Simulation summary

Task: estimate the HSE06@PBE result for MgHg2S2Se(11-20) (space group P3m1, trigonal) (d_slab = 8.5 Å).
Answer: ionization energy 6.5 eV

Task: estimate the PBEsol result for Hf2TiMoC4 (space group C2/m, monoclinic).
Answer: volume 11 Å³ per atom

Q: What does WC give for Pb4SSe2Te (space group Cm, monoclinic)?
A: The hole mass (harmonic mean over directions) is 0.190 m_e.

Q: What does PBEsol give for TiSiN2O(0 1 0) (space group Cc, monoclinic) (d_slab = 8.7 Å)?
A: The electron affinity is 3.4 eV.

Q: What does PBE give for YAlO3 (space group P3m1, trigonal)?
A: The hole mass (harmonic mean over directions) is 1.381 m_e.

Q: What does PBE give for LaAl2Ge2(11-20) (space group P-3m1, trigonal) (d_slab = 6.5 Å)?
A: The density of states within about 0.2 eV of the Fermi level is 0.327 states/eV per atom.

Q: What does LDA give for F substituting for O (2-fold site) in Na3NO3 (space group I4cm) (8.33% F)?
A: The net spin moment of the cell is 1 μB and the largest spin moment on one atom is 0.278 μB.

Task: estimate the PBE+D3(BJ) result for BiSb5Se3Te6 (space group Cm, monoclinic).
Answer: mean spacing of the layers 9.783 Å

Task: estimate the r2SCAN result for a Zn-on-Cu substitution (Zn_Cu) in Au3Cu (space group Pm-3m, cubic) (1-in-8 replacement).
Answer: substitution energy -0.4 eV

Q: What does rev-vdW-DF2 give for a sheet of Sn2SSe (space group Pmc21) (3 layers)?
A: The cleavage energy is 0.5 J/m².

Task: estimate the PBEsol result for WGeSi (space group P4/nmm, tetragonal).
Answer: formation energy -0.2 eV per atom

Q: What does PBE give for O substituting for N (next to 4 Ta and 2 W) in TaWN2 (space group Pmm2) (25% O)?
A: The density of states within about 0.4 eV of the Fermi level is 0.529 states/eV per atom.

Task: estimate the LDA result for a (0001) slab of Si3N4 (~7 Å thick).
Answer: electron affinity 4.1 eV

Task: estimate the PET-OMAD-S+D3(BJ) (machine-learned potential) result for Al4As3P (space group P-43m, cubic).
Answer: formation energy -0.4 eV per atom

Task: estimate the r2SCAN result for antifluorite Ca2Si(1 1 1) (d_slab = 12.4 Å).
Answer: electron affinity 2.0 eV

Task: estimate the PBEsol result for V2WTi(1 1 0) (space group Fm-3m, cubic) (d_slab = 6.5 Å).
Answer: density of states within about 0.2 eV of the Fermi level 1.577 states/eV per atom

Task: estimate the HSE06 result for Th2CeO6(0 0 1) (space group Immm, orthorhombic) (d_slab = 11.7 Å).
Answer: calculated smallest direct gap 3.335 eV

Q: What does MACE-MPA-0 (machine-learned potential) give for ScInN2 (space group P4/mmm)?
A: The volume is 12 Å³ per atom.

Q: What does LDA give for a (100) slab of CaPd2As2 (with a thickness of about 9 Å, orientation given in the ordered crystal's own axes)?
A: The work function is 4.4 eV.

Q: What does PBEsol give for an Er-on-Hf substitution (Er_Hf) in HfSnO4 (space group P-421m, tetragonal) (1-in-4 replacement) (remark: doubtful)?
A: The substitution energy is 2.6 eV.

Q: What does optB86b-vdW give for ε-ZrH2?
A: The density of states within about 0.4 eV of the Fermi level is 0.248 states/eV per atom.

Task: estimate the revPBE result for CoAg(11-20) (space group R-3m, rhombohedral) (d_slab = 9.5 Å).
Answer: magnetic moment 0.9 μB per atom

Task: estimate the PBE+D3(BJ) result for a Hg-on-Ga substitution (Hg_Ga) (site 2 of 4) in Ga4TeSe2S (space group P3m1, trigonal) (1-in-16 replacement).
Answer: substitution energy 1.1 eV

Task: estimate the PET-MAD-S 1.6 (machine-learned potential) result for Ga2CS (space group R3m, rhombohedral).
Answer: formation energy -0.2 eV per atom

Task: estimate the PBE+D3(BJ) result for a 2D sheet of HfSnS4 (space group C2/m, monoclinic) (2 monolayers).
Answer: electron affinity 6.2 eV

Task: estimate the PBEsol result for Ga3Al2Sb5(1 0 0) (space group Imm2, orthorhombic) (d_slab = 6.5 Å) (remark: doubtful).
Answer: work function 4.7 eV

Task: estimate the PBEsol result for Hf3AlN(1 1 0) (space group Cmcm, orthorhombic) (d_slab = 6.3 Å).
Answer: work function 3.6 eV

Task: estimate the PBEsol result for In4SbAs2P (space group P-42m, tetragonal).
Answer: volume 29 Å³ per atom

Task: estimate the HSE06 result for a (11-20) slab of SrMg2CO (thickness ≈ 8 Å, indices referred to the ordered cell, Ba substituted for the outermost Sr) (remark: doubtful: the step to a band edge, which was taken from another method's bands, may not hold here).
Answer: calculated band gap 0.2 eV

Q: What does PBEsol give for Al5Ga3B2As10 (space group R3m, rhombohedral) (remark: doubtful: it includes the strain energy of another functional's geometry)?
A: The energy of mixing from Ga4BAs5 and Al4BAs5 in the R3m structure is 2.570 meV/atom.

Task: estimate the PBEsol result for L10 NiFe (space group P4/mmm, tetragonal).
Answer: lattice constant a 2.468 Å, lattice constant c 3.533 Å, density 8.836 g/cm³, mean distance to the nearest neighbour 2.468 Å and shortest distance between two atoms 2.468 Å
In experiments on it, a = 2.533, c = 3.582 Å (diffraction). In experiments on NiFe (tetrataenite, P4/mmm), the density is 8.28 g/cm³.

Q: What does MACE-MPA-0 (machine-learned potential) give for ZnCd5S2Se4 (space group R3)?
A: The elastic Debye temperature is 194.6 K.